Calculated properties

compound  space group  case  theory  result  measured
hexagonal Mg2Cu  P6222  -  DFT (r2SCAN)  D_calc 3.50 g/cm3; decomposition energy ΔEd (compound minus competing phases) -32 meV per atom; cohesive energy 2.53 eV per atom; N(EF) 0.32 per eV per atom  -
CrB-type PrNi  -  -  DFT (r2SCAN)  heat of formation -0.23 eV per atom  formation enthalpy = -56.19 kJ/mol (powder, high-temperature direct synthesis calorimetry)
tetragonal CsTaTeO6  P4122  -  DFT (PBEsol)  heat of formation -2.04 eV per atom  -
monoclinic disilver oxalate  P21/c  Cd_Ag  r2SCAN, against HSE06's band edges  donor transition level of the dopant below the conduction-band minimum 1.35 eV; depth of the deepest CTL from the closest band edge 1.35 eV; acceptor ionization energy 2.68 eV  -